First-principles data

crystal, space group, system, functional, result, observed
La6CoNi6Al16, Fm-3m, -, GGA-PBE, unit-cell edge length a 12.73 Å, -
MgCdS2, R-3m, at 4 GPa, r²SCAN, unit-cell edge length a 3.716 Å; cell length c 18.23 Å; density 4.589 g/cc; average nearest-neighbour interatomic distance 2.605 Å; smallest first-neighbour distance of cadmium 2.680 Å; longest Cd bond length in the first coordination shell 2.680 Å, -
ZnS, P3m1, -, GGA-PBEsol, unit-cell edge length a 3.788 Å; cell length c 30.96 Å; density 4.205 g/cc; average nearest-neighbour interatomic distance 2.320 Å; shortest Zn nearest-neighbor distance 2.319 Å, "ZnS (β, hexagonal 6mm, P63mc): density 4.1 g/cm³ (single crystal)"
PtPdNi2Si4, Pm, under biaxial strain of -2% in the (010) plane, DFT-LDA, unit-cell edge length a 5.179 Å; cell length b 3.513 Å; cell length c 5.664 Å; density 8.562 g/cc; average nearest-neighbour interatomic distance 2.299 Å; smallest first-neighbour distance of palladium 2.401 Å, -
Cd2MgSe3, P3m1, +4.5% uniaxial strain parallel to [1-100], GGA-PBEsol, unit-cell edge length a 4.393 Å; cell length c 10.29 Å; density 4.856 g/cc; average nearest-neighbour interatomic distance 2.607 Å; smallest first-neighbour distance of cadmium 2.631 Å; longest Cd bond length in the first coordination shell 2.649 Å, -
HfNbGe4, F222, under biaxial strain of +3% in the (001) plane, GGA-PBE, unit-cell edge length a 5.316 Å; cell length b 9.098 Å; cell length c 8.921 Å; density 8.651 g/cc; average nearest-neighbour interatomic distance 2.696 Å; smallest first-neighbour distance of germanium 2.687 Å, -
CoZnTe2, P3m1, under biaxial strain of -1.5% in the (11-20) plane, GGA-PBE, unit-cell edge length a 4.189 Å; cell length c 6.902 Å; density 5.926 g/cc; average nearest-neighbour interatomic distance 2.557 Å; smallest first-neighbour distance of zinc 2.627 Å; longest Zn bond length in the first coordination shell 2.653 Å, -
TaNbRu5Co, Immm, -1.5% uniaxial strain along [100], GGA-PBE, unit-cell edge length a 5.378 Å; cell length b 5.460 Å; cell length c 7.786 Å; density 12.17 g/cc; average nearest-neighbour interatomic distance 2.689 Å; smallest first-neighbour distance of tantalum 2.689 Å, -
MgPtO2, R-3m, -, GGA-PBE, unit-cell edge length a 2.977 Å; cell length c 18.34 Å; density 8.901 g/cc; average nearest-neighbour interatomic distance 1.962 Å, -
ScInGa2O6, R3, -, DFT-LDA, unit-cell edge length a 5.175 Å; cell length c 13.63 Å; density 6.228 g/cc; average nearest-neighbour interatomic distance 1.955 Å; smallest first-neighbour distance of oxygen 1.925 Å; longest O bond length in the first coordination shell 2.234 Å, -
PbSb, P-6m2, -, GGA-PBEsol, unit-cell edge length a 3.344 Å; cell length c 5.805 Å; density 9.715 g/cc; average nearest-neighbour interatomic distance 3.344 Å, -
SrGa2Al2, C2/m, -, GGA-PBEsol, unit-cell edge length a 11.85 Å; cell length b 4.416 Å; cell length c 8.845 Å; density 4.364 g/cc; average nearest-neighbour interatomic distance 2.744 Å; cell angle beta (conventional cell) 112.4 deg, -
ordered CdS0.625Se0.375, Pm, -, DFT-LDA, unit-cell edge length a 6.766 Å; cell length b 4.149 Å; cell length c 14.38 Å; density 5.333 g/cc; average nearest-neighbour interatomic distance 2.519 Å; cell angle beta (conventional cell) 90.01 deg, -
MoW2Te6, -, two-dimensional structure, GGA-PBEsol, unit-cell edge length a 6.054 Å; average nearest-neighbour interatomic distance 2.708 Å; vertical distance between the top and bottom atoms 3.620 Å, -
W2SeTe3, P3m1, -2.4% biaxial strain in the (0001) plane, rev-vdW-DF2, unit-cell edge length a 3.402 Å; cell length c 14.04 Å; density 9.790 g/cc; average nearest-neighbour interatomic distance 2.668 Å; smallest first-neighbour distance of selenium 2.555 Å; longest Se bond length in the first coordination shell 2.555 Å, -
FeRh2O4, I4_1/amd, -, PBE+U, unit-cell edge length a 6.089 Å; cell length c 8.795 Å, -
CaF2, Pnma, -, GGA-PBE, unit-cell edge length a 6.012 Å; cell length b 3.645 Å; cell length c 7.081 Å; density 3.342 g/cc; average nearest-neighbour interatomic distance 2.337 Å, "a = 6.018, b = 3.614, c = 7.023 Å (single crystal, single-crystal X-ray diffraction, on the paper's own axes); CaF2 (fcc, Fm-3m): density 3.181 g/cm³"
ScGe2TaO6, Fm-3m, -, r²SCAN, unit-cell edge length a 8.016 Å; density 6.023 g/cc; average nearest-neighbour interatomic distance 2.146 Å; smallest first-neighbour distance of oxygen 1.963 Å; longest O bond length in the first coordination shell 2.045 Å, -
Ru4IrCu3Al6, Amm2, +1% biaxial strain in the (001) plane, r²SCAN, unit-cell edge length a 3.045 Å; cell length b 4.165 Å; cell length c 29.34 Å; density 8.469 g/cc; average nearest-neighbour interatomic distance 2.531 Å; smallest first-neighbour distance of aluminum 2.441 Å, -
YW2Fe10, Immm, -, GGA-PBE, unit-cell edge length a 4.702 Å; cell length b 8.535 Å; cell length c 8.622 Å, -
rutile VO2, P4_2/mnm, under biaxial strain of +1.2% in the (001) plane, GGA-PBE, unit-cell edge length a 4.641 Å; cell length c 2.819 Å; density 4.537 g/cc; average nearest-neighbour interatomic distance 1.923 Å; smallest first-neighbour distance of oxygen 1.923 Å; longest O bond length in the first coordination shell 1.973 Å, "unstrained VO2 (tetragonal, P42/mnm): a = 4.549 Å, density 4.65 g/cm³ (theoretical density)"
Y3Ni4In4, Immm, -, GGA-PBE, unit-cell edge length a 4.537 Å; cell length b 6.818 Å; cell length c 14.34 Å, -
ZnMnSeS, P3m1, -1.6% biaxial strain in the (0001) plane, GGA-PBE, unit-cell edge length a 3.946 Å; cell length c 26.70 Å; density 4.269 g/cc; average nearest-neighbour interatomic distance 2.427 Å; smallest first-neighbour distance of zinc 2.361 Å; longest Zn bond length in the first coordination shell 2.470 Å, -
Li3Ag3PAs, P3m1, at 5 GPa, GGA-PBEsol, unit-cell edge length a 4.290 Å; cell length c 7.604 Å; density 6.169 g/cc; average nearest-neighbour interatomic distance 2.486 Å; smallest first-neighbour distance of lithium 2.443 Å; longest Li bond length in the first coordination shell 2.888 Å, -
thortveitite-type In2Si2O7, -, at 3 gigapascals, GGA-PBEsol, unit-cell edge length a 6.602 Å; cell length b 8.587 Å; cell length c 4.703 Å; density 5.073 g/cc; average nearest-neighbour interatomic distance 1.717 Å; smallest first-neighbour distance of silicon 1.616 Å, "In2Si2O7 (C2/m): a = 6.626, b = 8.604, c = 4.707 Å (single crystal, 300 K, single-crystal X-ray diffraction, on the paper's own axes); In2Si2O7 (C2/m) at ambient pressure: density 5112 kg/m³"
BiPTa2O4S4, -, two-dimensional structure, GGA-PBEsol, unit-cell edge length a 6.635 Å; cell length b 12.82 Å; average nearest-neighbour interatomic distance 2.055 Å; vertical distance between the top and bottom atoms 2.716 Å, -
V7SbO12, C2/m, -, PBE+U, unit-cell edge length a 10.58 Å; cell length b 7.701 Å; cell length c 7.523 Å; cell angle beta (conventional cell) 134.2 deg, -
Cs2HgBiF6, Fm-3m, at 4 gigapascals, GGA-PBEsol, unit-cell edge length a 9.298 Å; density 6.522 g/cc; average nearest-neighbour interatomic distance 2.452 Å; smallest first-neighbour distance of cesium 3.289 Å; longest Cs bond length in the first coordination shell 3.289 Å; (V − V0)/V0 -8.229 %, -
Cr3SnO8, C2/m, under biaxial strain of +1.5% in the (001) plane, DFT-LDA, unit-cell edge length a 8.944 Å; cell length b 6.012 Å; cell length c 4.397 Å; density 5.657 g/cc; average nearest-neighbour interatomic distance 1.887 Å; smallest first-neighbour distance of chromium 1.860 Å, -
WMoS2Se2, P-6m2, +0.5% uniaxial strain parallel to [1-100], PBE+D3(BJ), unit-cell edge length a 3.224 Å; cell length c 12.39 Å; density 7.495 g/cc; average nearest-neighbour interatomic distance 2.469 Å; smallest first-neighbour distance of molybdenum 2.414 Å; longest Mo bond length in the first coordination shell 2.419 Å, -
SnSi3CGe3, Cm, under biaxial strain of -1.5% in the (010) plane, GGA-PBEsol, unit-cell edge length a 12.36 Å; cell length b 3.829 Å; cell length c 6.551 Å; density 4.702 g/cc; average nearest-neighbour interatomic distance 2.185 Å; smallest first-neighbour distance of silicon 1.880 Å, -
Al3As2Sb, P3m1, -, GGA-PBEsol, unit-cell edge length a 4.131 Å; cell length c 10.14 Å; density 3.908 g/cc; average nearest-neighbour interatomic distance 2.493 Å; smallest first-neighbour distance of arsenic 2.461 Å; longest As bond length in the first coordination shell 2.505 Å, -